r2SCAN predicts that the (1 0 0) facet of CuAg$_8$ (#12) (slab thickness = 8.7 Å) has a surface energy of 1.07 J/m2.

r2SCAN gives GaFe$_{12}$Ge$_3$ (#44) (remark: doubtful: it includes the strain energy of another functional's geometry) a formation energy of -0.05 eV/atom.

PBEsol gives Mg3Au2Zn2 (Cmmm) a volume of 16.9 Å³/atom.

SevenNet-0 (machine-learned potential) predicts that Ni substituting for Ru in MgSc3Ru2 (P4/mmm) (1 in 8) has a substitution energy of -0.01 eV.

LDA gives CdCu$_2$SiTe$_3$S (#7) (remark: doubtful: it includes the strain energy of another functional's geometry) an energy of mixing from Cu2CdSiS4 and Cu2CdSiTe4 in the Pmn21 structure of 22.79 meV/atom.

TASK gives a neutral boron interstitial (B$_\text{i}$) in Al$_8$Fe$_4$Ca (#12) (supercell size: 26 atoms) a density of states within about 0.4 eV of the Fermi level of 0.426 states/eV per atom, a spin polarisation near the Fermi level of -42.82 %, a net spin moment of the cell of 15.34 μB and a largest spin moment on one atom of 2.273 μB.

PET-OMAD-S (machine-learned potential) predicts that Sn$_3$CdSe$_4$ (#166) has a shear modulus (Hill average) of 20.04 GPa, a Young's modulus (Hill average) of 53.73 GPa, an elastic constant C11 of 79.50 GPa, an elastic constant C12 of 40.33 GPa, an elastic constant C13 of 47.38 GPa and an elastic constant C33 of 75.16 GPa.

r2SCAN+D4 predicts that a neutral copper-on-phosphorus antisite defect (Cu$_\text{P}$) (10-fold site) in ordered Cs$_{1.5}$Rb$_{0.5}$CuP (#6) (relative to the pure elements, supercell of 32 atoms) has a formation energy of 3.85 eV.

r2SCAN gives a slab model of the (0001) surface of Au$_2$PdMg$_4$ (~15 Å thick, indexed on the ordered crystal's axes, outermost Mg replaced by Al) a computed band gap of 0.00 eV.

r2SCAN predicts that an antimony dopant on a sulfur site (Sb$_\text{S}$) (4-fold site) in VTiS$_3$ (#11) (site fraction 1/18) has a substitution energy of 2.70 eV.

LDA gives PdBr$_2$ (#136) a density of states within about 0.4 eV of the Fermi level of 0.506 states/eV per atom.

evGW@r2SCAN predicts that a ruthenium dopant on a gallium site (Ru$_\text{Ga}$) in delafossite GaCuO$_2$ (dopant: Ru, 14.3%) has a computed widest gap near the Fermi level of 2.121 eV and a computed gap between filled and empty levels of 2.121 eV. Measurements on undoped GaCuO2 (R-3m) find a band gap of 2.55 eV (powder, optical absorption).

HISS+SOC gives the (1 0 1) facet of SnCa$_4$P (#123) (slab thickness = 16.4 Å) a work function of 1.99 eV.

PBEsol predicts that the (11-20) surface of Ba2Pt6SiAs (R-3m) (13.4 Å film) has a surface energy of 0.98 J/m2.

vdW-DF3-opt1 predicts that the (1 1 0) facet of AlCuIrRu (#99) (slab thickness = 4.0 Å) has a work function of 5.10 eV.

r2SCAN gives a platinum dopant on a palladium site (Pt$_\text{Pd}$) (next to 3 Ga, 4 Pd, 3 Sc and 1 Zr) in Ga$_2$Pd$_4$ZrSc (#187) (site fraction 1/16) a substitution energy of -0.61 eV.

HSE06 gives the (1 1 0) facet of Ag$_2$NaCl$_3$ (#139) (slab thickness = 11.0 Å) a computed band gap of 3.21 eV.

PBEsol+SOC gives an iron dopant on an aluminum site (Fe$_\text{Al}$) in Al$_2$ScN$_3$ (#119) (site fraction 1/10) a net spin moment of the cell of 4.997 μB, a largest spin moment on one atom of 3.584 μB and a largest orbital moment on one atom, in size of 0.022 μB.

r2SCAN-L gives AuAgNi$_8$La$_4$Sb$_6$ (#121) (remark: doubtful: it includes the strain energy of another functional's geometry) a formation energy of -0.66 eV/atom.

r2SCAN+D3(BJ) predicts that an antimony dopant on an aluminum site (Sb$_\text{Al}$) in rhombohedral perovskite AlBiO$_3$ (site fraction 1/8) has a substitution energy of 7.92 eV.

LDA predicts that the (0 1 0) facet of SnSi$_8$C (#8) (slab thickness = 5.6 Å) (remark: doubtful: it includes the strain energy of another functional's geometry) has a surface energy of 1.33 J/m2.

r2SCAN gives Sb substituting for S (next to 6 Mg) in MgPbSSe (P-6m2) (1 in 8) a lattice constant a of 4.017 Å, a lattice constant c of 13.85 Å, a mean distance from the doped site to its 6 nearest neighbours of 2.900 Å and a change in volume per atom of 2.688 %.

rVV10 predicts that a bismuth dopant on a silicon site (Bi$_\text{Si}$) in YSi$_2$ (#191) (site fraction 1/16) has a density of states within about 0.4 eV of the Fermi level of 0.504 states/eV per atom.

r2SCAN gives a neutral magnesium monovacancy (V$_\text{Mg}$) (site 4 of 5) in InAgMg$_{14}$ (#123) (supercell size: 32 atoms) a mean outward shift of the defect site's first shell of neighbours of -0.021 Å and a largest shift of a host atom of 0.042 Å.

HSE06 gives a neutral copper monovacancy (V$_\text{Cu}$) in Ga$_3$Cu$_2$Ca (#191) (relative to the pure elements, supercell of 36 atoms) (remark: doubtful: it includes the strain energy of another functional's geometry) a formation energy of 0.62 eV.

DD-RSH-CAM gives an iridium dopant on a strontium site (Ir$_\text{Sr}$) (4-fold site) in HfSrO$_3$ (#63) (site fraction 1/8) a computed widest gap near the Fermi level of 4.579 eV, a computed gap between filled and empty levels of 4.579 eV, a net spin moment of the cell of 3 μB and a largest spin moment on one atom of 2.464 μB. Measurements on undoped HfSrO3 (cubic perovskite, Pm-3m) find a band gap of 6.1 eV.

PBEsol predicts that the (1 0 0) facet of CrMn$_2$CGe (#140) (slab thickness = 7.8 Å) has a mean distance to the nearest neighbour of 1.994 Å, a distance between the film's outermost nuclei of 6.831 Å and a shortest distance between two atoms of 1.826 Å.

MS-PBEl gives CuAgYLa (#216) a density of states within about 0.2 eV of the Fermi level of 0.706 states/eV per atom and a mean Fermi velocity of 4.189 10⁵ m/s.

PET-OMAD-S (machine-learned potential) gives ZnSnO$_2$ (#2) a volume of 14.9 Å³/atom.

PET-OMat-S (machine-learned potential) gives a neutral Mg vacancy (site 5 of 5) in Mg12AuIn3 (P4/mmm) (32-atom cell, from the pure elements) a formation energy of 0.63 eV.

r2SCAN+D3(BJ) predicts that Sn$_3$Zr$_2$S$_3$Se$_7$ (#8) has a lattice constant a of 23.59 Å, a lattice constant b of 3.758 Å, a lattice constant c of 8.883 Å, a density of 5.175 g/cm³, a mean distance to the nearest neighbour of 2.631 Å and a β of the conventional cell of 104.5 °.

LDA gives a two-dimensional crystal of MgPSe$_3$ an electron affinity of 4.02 eV.